## SnZn$_{4}$S$_{3}$Se$_{2}$ (R3m, no. 160)
PET-MAD-S 1.6+D3(BJ) (machine-learned potential) results
remark: without LO-TO splitting
maximum zone-center phonon frequency (no LO-TO splitting): 335 cm-1

## FePtNi2 (Pmm2)
EAM (force field) results
lowest Γ-point phonon frequency excluding acoustic modes (imaginary reported as negative): 93.82 cm-1

## Pt$_{3}$Ag (Pm$\bar{3}$m, no. 221), keeping the Pt$_{3}$Sn lattice
revPBE results
density of electronic states g(E) within roughly 0.2 eV on either side of the Fermi level: 0.991 states/eV per atom
avg. Fermi velocity v$_{F}$: 3.979 10⁵ m/s

## MgCd$_{5}$S$_{3}$Te$_{3}$ (Pm, no. 6), biaxially strained by +3.6% in the (001) plane
PBE results
average volume per atom: 31.3 Å3/atom

## LiHTe (Pmc2$_{1}$, no. 26)
SevenNet-0 (machine-learned potential) results
ΔE$_{f}$: -0.43 eV atom⁻¹

## ordered Mg$_{0.6}$Zn$_{0.4}$O (C2/m, no. 12), biaxially strained by -1.6% in the (001) plane
PBE results
conduction-band effective mass: 0.28 mₑ

## Hf6CN3 (Pm), +1.5% biaxial strain in the (100) plane
PBEsol results
theoretical E$_{g}$: 0.00 eV

## MgZn$_{2}$O$_{3}$ (I$\bar{4}$m2, no. 119)
PBEsol results
ε$_{s}$: 8.3

## omega-phase titanium, uniaxial [11$\bar{2}$0] strain of +1%, laterally clamped
PBE results
remark: without LO-TO splitting
maximum zone-center phonon frequency (no LO-TO splitting): 216 cm-1

## AlBAsSb (R3m, no. 160)
PET-OMat-S (machine-learned potential) results
elastic stiffness c11: 126.3 GPa
elastic stiffness c12: 43.67 GPa
elastic stiffness c13: 33.12 GPa
elastic stiffness c33: 62.04 GPa
elastic stiffness c44: -29.46 GPa

## GeSi$_{5}$ (P3m1, no. 156)
PBEsol results
incompressibility: 90 GPa

## ScInGaN$_{3}$ (C2/c, no. 15)
PBE results
average volume per atom: 11.5 Å3/atom

## wurtzite indium nitride
PBE+D3 results
average volume per atom: 15.7 Å3/atom
experimental value: volume 15.39 Å³/atom (diffraction)

## bcc iron (Im$\bar{3}$m, no. 229)
PBEsol results
average volume per atom: 10.8 Å3/atom
experimental value: volume 11.73 Å³/atom (diffraction)

## CoFeNi (P3m1, no. 156)
PBEsol results
density: 9.015 g/cm^3
average nearest-neighbor distance ⟨d$_{NN}$⟩: 2.461 Å
lattice parameter a: 2.461 Å
c-axis length: 6.094 Å
mean distance d$_{avg}$ of the 12 nearest atoms from the Fe site: 2.474 Å

## Cd$_{6}$Te$_{5}$Se (P31m, no. 157), biaxially strained by +1.6% in the (0001) plane
HSE06@PBE results
theoretical E$_{g}$: 1.18 eV

## MoO3, sheet, +1.5% biaxial strain in its plane
PBEsol results
IP: 8.56 eV

## MoRe3 (P-6m2)
PBEsol results
density: 18.36 g/cm^3
average nearest-neighbor distance ⟨d$_{NN}$⟩: 2.726 Å
lattice parameter a: 2.756 Å
c-axis length: 9.002 Å
minimum pair distance r$_{min}$ around Mo sites: 2.756 Å

## ordered Mo$_{0.75}$W$_{0.25}$S$_{2}$, ultrathin sheet
LDA results
electron affinity χ: 4.29 eV

## SnCdS$_{2}$, ultrathin sheet
rSCAN results
remark: doubtful
electron affinity χ: 4.01 eV

## ScCu$_{2}$InO$_{4}$ (P$\bar{3}$m1, no. 164)
PBE results
remark: without LO-TO splitting
maximum zone-center phonon frequency (no LO-TO splitting): 696 cm-1

## tin dioxide (SnO$_{2}$), ultrathin sheet
PBE results
IP: 8.32 eV

## ordered Sc$_{0.8}$Al$_{0.2}$N (Immm, no. 71)
SevenNet-0 (machine-learned potential) results
lowest Γ-point phonon frequency excluding acoustic modes (imaginary reported as negative): -133.7 cm-1

## BaPI (Cc, no. 9)
LDA results
remark: doubtful: it includes the strain energy of another functional's geometry
ΔE$_{f}$: -0.92 eV atom⁻¹